Simulation summary

Q: What does WC give for a (10-10)-oriented film of AgTiGe (thickness: approx. 12 Å, indexing: ordered cell, substitution: Pd for outermost Ag)?
A: The workfunction is 3.57 eV.

Q: What does GGA-PBE give for the (11-20) surface of TiCrSe2 [P-3m1] (5.4 Å film)?
A: The magnetic moment per atom is 1.06 μB/atom.

Q: What does rev-vdW-DF2 give for neutral Mo on the Se site in WMoSeTe₃ [#156] (24 atoms per supercell)?
A: The avg. 1NN radial relaxation around the defect (+ outward, − inward) is -0.126 Å and the largest displacement of a host atom is 0.130 Å.

Task: estimate the GGA-PBEsol result for Hf2ZrTi2N5 [R-3m].
Answer: cell length a 3.120 Å and cell length c 37.90 Å

Task: estimate the GGA-PBEsol result for ScTaGa₂As₂ [#22].
Answer: E_f -0.48 eV atom⁻¹

Q: What does DFT-LDA give for the (010) surface of BaSrCuO₃ [#44] (4.0 Å thick film)?
A: The D(E) averaged from about 0.2 eV below to about 0.2 eV above EF is 0.762 states/eV per atom.

Task: estimate the GGA-PBE result for the neutral Te vacancy (site 3 of 3) in Cd₈SSeTe₆ [#25] (pure-element reservoirs, 32-atom supercell).
Answer: ΔEf 2.33 eV

Q: What does DFT-LDA give for Cd₄SeS₂Te [#25] (remark: doubtful: the gap is so narrow that the bands may be inverted)?
A: The hole conductivity effective mass (directional harmonic mean) is 0.136 m_e.

Q: What does GGA-PBEsol give for ScAlO3 [R3c]?
A: The cell length a is 5.066 Å and the cell length c is 13.16 Å.

Task: estimate the GGA-PBEsol result for the (100) surface of SnSi2Ge3 [I-4m2] (4.1 Å film, hydrogen-capped).
Answer: excess energy per unit surface area vs. the bulk and free H₂ molecules 0.290 J/m2

Task: estimate the non-SCC DFTB+LJ (tight binding) result for rhombohedral BN.
Answer: computed direct band gap 3.947 eV
Measurements on BN (hexagonal layered, P63/mmc) find a smallest direct gap of 6.36 eV (film, 300 K, photocurrent excitation spectroscopy).

Q: What does SCAN give for the (100) surface of SnSi₃ [#10] (d_slab = 11.4 Å, hydrogen termination)?
A: The ionization energy is 4.60 eV.

Q: What does DFT-LDA give for the (110) surface of SrCaPBr [#123] (9.2 Å thick film) (remark: doubtful: it includes the strain energy of another functional's geometry)?
A: The surface energy σ is 0.42 J/m2.

Q: What does GGA-PBEsol give for a (100)-oriented film of RbAuS (thickness ~10 Å, Hg replacing the outermost Au atoms)?
A: The workfunction is 3.86 eV.

Q: What does HSE06@PBE give for InAl2GaO6 [R3]?
A: The computed electronic band gap is 4.48 eV.

Q: What does HSE give for the (11-20) surface of K₄BePAs [#160] (14.2 Å thick film)?
A: The computed electronic band gap is 0.95 eV.